DFT results

Formula	Space group	System	Functional	Remark	Result	experimental value
La3NiO6	P2/m	-	the learned potential PET-OMATPES, at its own relaxed structure and not DFT's	-	volume of the structure optimised with an ML potential alone 14.81 Å³/atom; ML-potential formation energy at its own relaxed geometry -3.042 eV atom⁻¹; energy relative to competing phases after MLIP-only relaxation 58 meV atom⁻¹	-
hexagonal B2 Li1 Ni3	P6222, no. 180	-	GGA-PBE	-	heat of formation -0.35 eV atom⁻¹	-
monoclinic Mg1 O8 Pt2 W1	C2/m, no. 12	no spin	r²SCAN	-	cell volume per atom 11.3 Å³/atom	-
hexagonal Ca1 Te1	P63/mmc, no. 194	no spin	GGA-PBE	-	cell volume per atom 33.3 Å³/atom	Ca1 Te1 (Fm-3m): volume 31.93 Å³/atom (diffraction)
CuNiF5	P-1	-	r2SCAN+U	-	heat of formation -1.93 eV atom⁻¹	-
rhombohedral Pb2ScNbO6	R3, no. 146	-	r2SCAN+rVV10	-	cell volume per atom 13.4 Å³/atom	-
MnSiF6	P-31c	-	r2SCAN+U	-	density 3.52 g/cm3; energy above the convex hull of competing phases 7 meV atom⁻¹	-
tetragonal Cr1 P1 Zr1	I4/mmm, no. 139	-	r²SCAN	-	density 6.23 g/cm3; cohesive energy 5.17 eV atom⁻¹; N(EF) 0.614 per eV per atom	-
orthorhombic Ag3 Br1 I2	Pmmm, no. 47	-	HSE	-	theoretical bandgap 1.64 eV	-
hexagonal Hf3 Ir3 Ti2	P63/mcm, no. 193	-	r²SCAN	-	density 14.36 g/cm3; energy above the convex hull of competing phases -15 meV atom⁻¹; cohesive energy 7.13 eV atom⁻¹; N(EF) 0.91 per eV per atom	-
monoclinic Si1 Te3 Zn1	C2/m, no. 12	-	vdW-DF3-opt2	-	heat of formation -0.10 eV atom⁻¹	-
chalcopyrite CuInSe2	I-42d	-	r²SCAN	-	cell volume per atom 24.6 Å³/atom	volume 24.29 Å³/atom (diffraction)
monoclinic Fe2 O5 V1	C2/c, no. 15	-	r2SCAN+U	-	net magnetization 0.00 μB per atom	-
trigonal Cl6 Na2 W1	P-31c, no. 163	-	r2SCAN+rVV10	the magnetic order is undecided	maximum magnetic moment on an individual atom 1.20 μ_B; magnetization 0.11 T; E(lowest non-FM order) − E(FM) 1 meV per magnetic atom	-
MoBP	P63/mmc	-	r²SCAN	-	heat of formation 0.58 eV atom⁻¹	-
trigonal Ba3 Ni1 O9 Ta2	P-3m1, no. 164	-	a test of r2SCAN+U's magnetic order (no splitting calculated)	-	average altermagnetic spin splitting (HSE06) 0.000 eV	-
tetragonal Au1 Cs1 Li4	I4/mcm, no. 140	-	r²SCAN	-	density 3.20 g/cm3; cohesive energy 1.91 eV atom⁻¹	-
tetragonal K1 Li1 O4 S1	I-4, no. 82	-	HSE	-	theoretical bandgap 7.49 eV	-
monoclinic Bi1 Li11 O8	C2/m, no. 12	-	an optimally tuned hybrid (PBE-based)	-	short-range HFX fraction αSR (tuned) 34.9 %; spread of the WF selected for tuning 1.05 Å²	-
orthorhombic Cr1 O3 Yb1	Pnma, no. 62	-	r2SCAN+U	the magnetic order is undecided	maximum magnetic moment on an individual atom 2.35 μ_B; magnetization 0.00 T; E(lowest non-FM order) − E(FM) -33 meV per magnetic atom	ordered moment 2.8 μB (orthorhombic perovskite, for Cr, neutron diffraction)
monoclinic Cl3 Mo1 Se1	C2/c, no. 15	-	GGA-PBE	-	maximum magnetic moment on an individual atom 0.76 μ_B; magnetization 0.00 T; E(lowest non-FM order) − E(FM) -20 meV per magnetic atom	-
orthorhombic Be1 Si1 V1	Pnma, no. 62	-	r²SCAN	-	heat of formation -0.36 eV atom⁻¹	-
tetragonal Mo1 S1 Ta1	P4/nmm, no. 129	-	r2SCAN+rVV10	-	cell volume per atom 17.0 Å³/atom	-
tetragonal Mn1 O4 Rb1	I41/a, no. 88	start: HSE06	G₀W₀@HSE06	-	smallest direct quasiparticle gap from G0W0 on top of HSE06 5.20 eV; excess of the smallest direct quasiparticle bandgap over the fundamental one in one-shot GW from HSE06 0.00 eV	-
trigonal Li7 Pb2	P-3m1, no. 164	-	r²SCAN	-	cell volume per atom 18.5 Å³/atom	volume 18.66 Å³/atom (diffraction)
tetragonal O1 S1 U1	P4/nmm, no. 129	-	r2SCAN+rVV10	-	heat of formation -2.82 eV atom⁻¹	-
tetragonal Ce1 K1 O4 Ti1	P4/nmm, no. 129	-	r2SCAN+U	-	density 4.91 g/cm3; energy above the convex hull of competing phases -13 meV atom⁻¹	-
cubic Br1 Hg1 I1	P213, no. 198	-	r2SCAN+D4	-	theoretical bandgap 2.44 eV	Br1 Hg1 I1 (alloy, Cmc21): band gap 2.7 eV (approximate absorption edge from UV-vis diffuse reflectance)
trigonal C2 K1 Pt1 Rb1	P-3m1, no. 164	-	r2SCAN+rVV10	-	theoretical minimum direct band gap 1.14 eV	-
Cr2BC	Cmcm	-	r²SCAN	-	density 6.12 g/cm3; energy above the convex hull of competing phases 14 meV atom⁻¹; cohesive energy 5.39 eV atom⁻¹; N(EF) 0.45 per eV per atom	-
hexagonal B1 S1 Ti2	P63/mmc, no. 194	-	GGA-PBE	-	cell volume per atom 13.3 Å³/atom	-
cubic Co1 Cs2 F6 K1	Fm-3m, no. 225	-	r2SCAN+U	the magnetic order is undecided	net magnetization 0.40 μB per atom	-